DFT results

## CuNi3O6 in Cmmm
r²SCAN results
atomic volume: 9.1 Å^3/atom

## Hf3Pd12Cd in P4/mmm
r²SCAN results
atomic volume: 15.8 Å^3/atom

## monoclinic BaNiSi in P21/c, No. 14
r²SCAN results
atomic volume: 23.8 Å^3/atom

## hexagonal PbY4N3 in P63/mmc, No. 194
r²SCAN results
atomic volume: 17.9 Å^3/atom

## triclinic Cu16Zn7TiSn8Se24S8 in P1, No. 1
r²SCAN results
atomic volume: 22.4 Å^3/atom

## SrNb2O4 in Pbcm
r²SCAN+rVV10 results
atomic volume: 13.3 Å^3/atom

## orthorhombic Nb2O5 in Cmcm, No. 63
HSE results
atomic volume: 14.0 Å^3/atom
lab value: Nb2O5 (C2/c): volume 11.91 Å³/atom (diffraction)

## rhombohedral La3O3Se in R-3, No. 148
r²SCAN results
atomic volume: 21.9 Å^3/atom

## MoRu2 in C2/m
r²SCAN results
atomic volume: 14.2 Å^3/atom

## Cu2CdGeTe2Se2 in C2
HSE results
atomic volume: 26.0 Å^3/atom

## cubic CoRh2O4 in Fd-3m, No. 227
r²SCAN results
atomic volume: 11.0 Å^3/atom

## Cr4OsGaC2 in P-6m2
GGA-PBEsol results
atomic volume: 10.6 Å^3/atom

## orthorhombic Sr7Ge3O2 in Cmmm, No. 65
r²SCAN results
atomic volume: 26.4 Å^3/atom

## anti-K2NiF4-type Sr4P2O
r²SCAN+rVV10 results
atomic volume: 26.1 Å^3/atom

## La2Rh4In3 in Cmce
r²SCAN results
atomic volume: 20.6 Å^3/atom

## DyCr6Ge6 in Amm2
r²SCAN results
atomic volume: 15.8 Å^3/atom